{"compound": "PbZnS2 (lead zinc sulfide)", "space_group": "Cm", "system": "biaxially strained by +1.5% in the (010) plane", "method": "GGA-PBEsol", "harmonic average of the effective mass of holes over crystal directions [mₑ]": 0.503, "strain energy per atom [meV atom⁻¹]": 1.238, "average in-plane stress (tensile positive) [GPa]": 0.881}
{"compound": "GeSi3Ti2V2", "space_group": "Pmmm", "method": "PET-OMat-S (machine-learned potential)", "formation enthalpy [eV per atom]": -0.37}
{"compound": "ScGa2AlO6 (scandium gallium aluminum oxide)", "space_group": "R3", "method": "GGA-PBEsol", "lowest zone-center optical phonon frequency (negative if imaginary) [cm^-1]": 172.2, "mean clamped-ion dielectric constant": 4.244, "direction-averaged n(0)": 2.060, "optical anisotropy Δn (ne − no)": -0.058}
{"compound": "LaSb2 (lanthanum antimonide)", "space_group": "Cmce", "method": "GGA-PBEsol", "longest center-to-vertex distance in the Sb coordination polyhedron [Å]": 3.462}
{"compound": "Rb2PtC2", "space_group": "P-3m1", "method": "TPSS", "conduction-band effective mass [mₑ]": 0.30}
{"compound": "Ga3Al5As8 (gallium aluminum arsenide)", "space_group": "P3m1", "system": "P3m1 chemical order, 38% hetero-pairs", "method": "PW91", "remark": "doubtful: it includes the strain energy of another functional's geometry", "formation enthalpy [eV per atom]": -0.46}
{"compound": "Hf3TiO8 (hafnium titanium oxide)", "space_group": "Pmm2", "method": "GGA-PBEsol", "atomic volume [Å³ per atom]": 10.7}
{"compound": "AsB3In3N5", "space_group": "P3m1", "method": "PET-OMAD-S (machine-learned potential)", "remark": "without LO-TO splitting", "highest Γ-point phonon frequency [cm^-1]": 1143}
{"compound": "Ta-Mo compound TaMo2", "space_group": "I4/mmm", "method": "EAM (force field)", "atomic volume [Å³ per atom]": 16.3}
{"compound": "InGaO3 (indium gallium oxide)", "space_group": "Cm", "system": "biaxially strained by +3% in the (100) plane, cell otherwise fixed", "method": "GGA-PBE", "mean distance to the closest neighbouring atom [Å]": 2.011, "smallest first-neighbour distance of gallium [Å]": 1.931, "longest center-to-vertex distance in the Ga coordination polyhedron [Å]": 2.205}
{"compound": "K2S3 (potassium sulfide)", "space_group": "Cmc21", "method": "HSE06@PBE", "calculated energy band gap [eV]": 2.30}
{"compound": "Ta4TiS10 (tantalum titanium sulfide)", "system": "two-dimensional structure", "method": "r2SCAN+SOC", "near-Fermi-level density of states (DOS, window half-width ≈ 0.2 eV) [states/eV per atom]": 0.578}
{"compound": "GeNi4Si3", "space_group": "R3", "system": "biaxially strained by +1.5% in the (10-10) plane", "method": "GGA-PBE", "near-Fermi-level density of states (DOS, window half-width ≈ 0.2 eV) [states/eV per atom]": 0.374, "strain energy per atom [meV atom⁻¹]": 3.615, "average in-plane stress (tensile positive) [GPa]": 3.151}
{"compound": "AlNbO8TaY", "space_group": "P2", "method": "MACE-MPA-0 (machine-learned potential)", "lowest zone-center optical phonon frequency (negative if imaginary) [cm^-1]": 68.00}
{"compound": "Re-Ru-Ir compound ReRu4Ir3", "space_group": "P3m1", "method": "GGA-PBEsol", "atomic volume [Å³ per atom]": 13.8}
{"compound": "ReNb3S4Se4", "space_group": "P3m1", "method": "PBE+D3(BJ)", "atomic volume [Å³ per atom]": 19.5}
{"compound": "Mn-Ga-Al compound MnGa2Al", "space_group": "Fm-3m", "method": "revPBE", "remark": "not the ground state", "magnetic moment per atom [μB per atom]": 0.94}
{"compound": "Ag-Cu-Co-Sn compound AgCuCoSn", "space_group": "F-43m", "method": "WC", "near-Fermi-level density of states (DOS, window half-width ≈ 0.2 eV) [states/eV per atom]": 0.694, "average vF [10⁵ m/s]": 4.583, "DOS spin polarization near EF [%]": -28.72, "maximum atom-resolved spin moment [μB]": 0.543}
{"compound": "TaWMo2N4 (tantalum tungsten molybdenum nitride)", "space_group": "P3m1", "system": "-1% uniaxial strain parallel to [0001]", "method": "PET-OMat-S (machine-learned potential)", "atomic volume [Å³ per atom]": 10.3}
{"compound": "antifluorite Li2Se", "lab value": "volume 18.05 Å³/atom (diffraction)", "method": "SevenNet-l3i5 (machine-learned potential)", "atomic volume [Å³ per atom]": 18.6}
{"compound": "GaP (gallium phosphide)", "space_group": "I-4m2", "lab value": "GaP (F-43m): volume 20.24 Å³/atom (diffraction)", "method": "PET-MAD-S 1.6 (machine-learned potential)", "atomic volume [Å³ per atom]": 16.5}
{"compound": "zinc-blende GeC", "space_group": "F-43m", "system": "-2% biaxial strain in the (001) plane", "method": "GGA-PBEsol", "strain energy per atom [meV atom⁻¹]": 11.35, "average in-plane stress (tensile positive) [GPa]": -7.777}
{"compound": "CoGeNiSi", "space_group": "Pm", "method": "LAK", "near-Fermi-level density of states (DOS, window half-width ≈ 0.4 eV) [states/eV per atom]": 0.294}
{"compound": "NaAs (sodium arsenide)", "space_group": "F-43m", "method": "GGA-PBEsol", "near-Fermi-level density of states (DOS, window half-width ≈ 0.2 eV) [states/eV per atom]": 2.054, "average vF [10⁵ m/s]": 2.640, "energy relative to the P212121 phase [meV atom⁻¹]": 1207}
{"compound": "Mn-Fe-Co compound Mn2FeCo", "space_group": "P4/mmm", "system": "+2% [001] uniaxial strain, lateral dimensions fixed", "method": "GGA-PBEsol", "average vF [10⁵ m/s]": 2.470, "DOS spin polarization near EF [%]": 78.39, "maximum atom-resolved spin moment [μB]": 2.365, "strain energy per atom [meV atom⁻¹]": 3.993, "uniaxial tensile stress (negative in compression) [GPa]": 5.860}
{"compound": "naquite (FeSi)", "system": "-3% uniaxial strain parallel to [001]", "lab value": "unstrained FeSi (cubic B20, P213): highest zone-centre phonon 454 cm⁻¹ (single crystal, 4 K, far-infrared reflectivity)", "method": "GGA-PBE", "remark": "without LO-TO splitting", "highest Γ-point phonon frequency [cm^-1]": 484}
{"compound": "HfZrO4", "space_group": "P-4m2", "system": "-0.75% biaxial strain in the (001) plane", "method": "DFT-LDA", "out-of-plane strain normal to (001) [%]": 0.323}
{"compound": "15R-SZn", "system": "sheared by +6.75% between the [11-20] and [1-100] axes", "method": "Stillinger-Weber (force field)", "strain energy per atom [meV atom⁻¹]": 7.433, "stress in shear [GPa]": 2.066}
{"compound": "Si3C2", "space_group": "Cm", "system": "+0.8% uniaxial strain along [010]", "method": "GFN1-xTB (tight binding)", "near-Fermi-level density of states (DOS, window half-width ≈ 0.2 eV) [states/eV per atom]": 0.220, "strain energy per atom [meV atom⁻¹]": 0.343, "uniaxial tensile stress (negative in compression) [GPa]": 1.113}
{"compound": "hcp Y", "space_group": "P63/mmc", "system": "biaxially strained by +1.2% in the (0001) plane", "lab value": "unstrained Y (P63/mmc): volume 33.79 Å³/atom (diffraction)", "method": "GGA-PBEsol", "atomic volume [Å³ per atom]": 31.8}
{"compound": "MoReS2Te2", "space_group": "Imm2", "system": "biaxially strained by +3% in the (001) plane, cell otherwise fixed", "method": "GGA-PBE", "mean distance to the closest neighbouring atom [Å]": 2.521, "smallest first-neighbour distance of sulfur [Å]": 2.355, "longest center-to-vertex distance in the S coordination polyhedron [Å]": 2.362}
{"compound": "RuNiSi4 (ruthenium nickel silicide)", "space_group": "R-3m", "method": "MACE-MPA-0 (machine-learned potential)", "remark": "without LO-TO splitting", "highest Γ-point phonon frequency [cm^-1]": 343}